First-principles data

Q: What does PBEsol+SOC give for trigonal Al<sub>3</sub>Ga<sub>3</sub>P<sub>4</sub>N<sub>2</sub> in P3m1, no. 156?
A: The V/N is 16.8 Å^3/atom.

Q: What does CHGNet 0.3.0+D3(BJ) (machine-learned potential) give for VS2H in R3m (+3% uniaxial strain along [1-100]) (remark: doubtful: it relaxed to a cell whose proportions differ from the given one's by over 8%)?
A: The V/N is 12.4 Å^3/atom.

Q: What does BEEF-vdW give for rhombohedral tin ditelluride (SnTe<sub>2</sub>) in R-3m, no. 166?
A: The V/N is 33.3 Å^3/atom.

Q: What does r2SCAN give for hexagonal GaZn<sub>2</sub>Pt in P6<sub>3</sub>/mmc, no. 194?
A: The V/N is 15.7 Å^3/atom.

Task: estimate the HSE06 result for AlB2-type niobium diboride.
Answer: V/N 9.1 Å^3/atom

Task: estimate the PBEsol result for In3GaTeS3 in Pm (+0.5% biaxial strain in the (001) plane).
Answer: V/N 24.5 Å^3/atom

Q: What does PBEsol give for rhombohedral tellurium (Te) in R-3, no. 148 (remark: doubtful: it relaxed to a cell whose proportions differ from the given one's by over 8%)?
A: The V/N is 33.0 Å^3/atom.
As measured, Te (P3221) has a volume of 33.77 Å³/atom (diffraction).

Q: What does PBEsol give for tetragonal Ni<sub>2</sub>Ce<sub>3</sub>B<sub>2</sub>N<sub>3</sub> in I4/mmm, no. 139 (-0.5% (001) biaxial strain)?
A: The V/N is 12.4 Å^3/atom.
In experiments on unstrained Ni2Ce3B2N3 (I4/mmm), the volume is 13.01 Å³/atom (diffraction).

Task: estimate the r2SCAN+rVV10 result for rhombohedral Be<sub>2</sub>BO<sub>3</sub>H in R-3c, no. 167.
Answer: V/N 9.5 Å^3/atom

Task: estimate the HSE06 result for fluorite-type Sn<sub>2</sub>Pt (-1.5% (111) biaxial strain).
Answer: V/N 22.2 Å^3/atom
In the lab, unstrained Sn2Pt (Fm-3m) shows a volume of 22.25 Å³/atom (diffraction).

Task: estimate the HSE06 result for PtPd2Zn6 in C2/m (-0.75% biaxial strain in the (001) plane).
Answer: V/N 14.3 Å^3/atom

Q: What does HSE06+D3 give for monoclinic C<sub>16</sub>H<sub>28</sub>CuN<sub>2</sub>O<sub>2</sub> in C2/c, no. 15 (-1.5% (100) biaxial strain)?
A: The V/N is 8.5 Å^3/atom.
Experimentally, unstrained C16H28CuN2O2 (C2/c) has a volume of 9.14 Å³/atom (173 K, diffraction).

Task: estimate the HISS result for cubic silicon (Si) in Ia-3, no. 206.
Answer: V/N 18.1 Å^3/atom
Measurements on it find a volume of 18.26 Å³/atom (diffraction).

Task: estimate the MACE-MPA-0 (machine-learned potential) result for triclinic GaAl<sub>3</sub>Y<sub>4</sub>O<sub>12</sub> in P-1, no. 2.
Answer: V/N 10.7 Å^3/atom

Task: estimate the BLYP result for tetragonal SnGe<sub>3</sub>SSe<sub>3</sub> in I4mm, no. 107.
Answer: V/N 26.8 Å^3/atom

Q: What does MACE-MPA-0 (machine-learned potential) give for Mg2Al2O5 in P63/mmc?
A: The V/N is 10.5 Å^3/atom.